Computed values

Cd<sub>6</sub>S<sub>3</sub>Se<sub>2</sub>Te [P4/mmm, No. 123] / PBE / lattice parameter a: 4.034 Å / unit-cell parameter c: 17.10 Å / density: 6.301 g/cm^3 / average nearest-neighbor distance ⟨d<sub>NN</sub>⟩: 2.789 Å / minimum first-shell distance around S: 2.792 Å / largest S–ligand distance in the first coordination shell: 2.960 Å
SiSn [P-3m1, No. 164] / PBE (remark: doubtful) / Fermi-surface average of v<sub>F</sub>: 4.190 10⁵ m/s
Cu<sub>3</sub>Sn<sub>4</sub>O<sub>12</sub> [Im-3, No. 204] / HSE06 / maximum local spin moment: 0.351 Bohr magnetons
YMn2O4 [C2/c], +1% (001) biaxial strain / PBE (remark: not the ground state) / harmonic mean of the directional hole effective masses: 1.877 m0 / maximum local spin moment: 4.394 Bohr magnetons / elastic strain energy: 1.634 meV atom⁻¹ / average in-plane normal stress (+ tensile, − compressive): 2.128 GPa
InAlP<sub>2</sub> [P3m1, No. 156], biaxially strained by -1% in the (11-20) plane / PBEsol / elastic strain energy: 2.106 meV atom⁻¹ / average in-plane normal stress (+ tensile, − compressive): -1.460 GPa
zircon-type scandium(III) phosphate [I4<sub>1</sub>/amd, No. 141] / PBE / calculated E<sub>g</sub>^dir: 4.740 eV
lithium indium ditelluride [R-3m, No. 166] / SevenNet-l3i5 (machine-learned potential) (remark: without LO-TO splitting) / top zone-centre optical mode: 163 cm^-1
YTaIBr<sub>7</sub> [P1, No. 1] / LDA (remark: doubtful: it includes the strain energy of another functional's geometry) / ΔH<sub>f</sub>: -1.5 eV atom⁻¹
rhombohedral barium metatitanate, biaxially strained by -3% in the (0001) plane / HSE06 / calculated E<sub>g</sub>^dir: 4.103 eV [experiment: unstrained BaTiO3 (P4mm): smallest direct gap 3.05 eV (298 K, optical absorption)]
PdZnPb8 [C222], +0.8% biaxial strain in the (010) plane / PBEsol / lattice parameter a: 6.753 Å / length of lattice vector b: 12.05 Å / unit-cell parameter c: 6.772 Å / density: 11.02 g/cm^3 / average nearest-neighbor distance ⟨d<sub>NN</sub>⟩: 2.891 Å / minimum first-shell distance around Pb: 2.866 Å
BaSrSi<sub>4</sub> [P2/m, No. 10] / PBEsol / mean atomic volume: 24 Å3/atom
Hf3ZrO8 [Pmm2] / r2SCAN+rVV10 (remark: doubtful: the result may have an error that comes from the set-up or the analysis) / effective mass of electrons: 1.04 m0
Hf<sub>4</sub>CN<sub>3</sub> [Pmmm, No. 47] / SevenNet-l3i5 (machine-learned potential) / bulk modulus B<sub>0</sub>: 245 GPa
B<sub>2</sub>NSb [P3m1, No. 156], at 2 GPa / rev-vdW-DF2 / density: 5.277 g/cm^3 / average nearest-neighbor distance ⟨d<sub>NN</sub>⟩: 1.967 Å / average distance from the Sb site to the atoms in its nearest-neighbour shell: 2.555 Å
InGaAl2P4 [P-42m] / PBEsol / mean atomic volume: 22 Å3/atom
hafnium(IV) silicate [Pmc2<sub>1</sub>, No. 26] / PBE / calculated E<sub>g</sub>^dir: 4.772 eV
KTiS<sub>2</sub> [R-3m, No. 166], biaxially strained by -3% in the (11-20) plane / PBEsol / calculated electronic band gap: 0.0 eV
hexagonal close-packed aluminium / WC / calculated electronic band gap: 0.0 eV [experiment: Al (Fm-3m): band gap 0 eV (a metal, no gap)]
Y<sub>3</sub>AlO<sub>6</sub> [Cm, No. 8] / MACE-MPA-0+D3(BJ) (machine-learned potential) / bulk modulus B<sub>0</sub>: 88 GPa
Ta2S5 [C2/m] / HSE06 / calculated electronic band gap: 0.3 eV
tellurium(IV) oxide [P4<sub>3</sub>2<sub>1</sub>2, No. 96] / SevenNet-l3i5 (machine-learned potential) / relative energy E<sub>rel</sub> (reference: P41212 structure): 0.26 meV atom⁻¹
MnP-type platinum monosilicide, biaxially strained by +2% in the (001) plane / SevenNet-0 (machine-learned potential) / mean atomic volume: 16 Å3/atom [experiment: unstrained PtSi (Pnma): volume 14.95 Å³/atom (diffraction)]
moly disulfide, two-dimensional structure, strained -1.6% along both in-plane axes / HSE06@PBE / calculated E<sub>g</sub>^dir: 2.573 eV
Fe2BiAlO6 [R3, no. 146] / MACE-MPA-0 (machine-learned potential) / mean atomic volume: 11 Å3/atom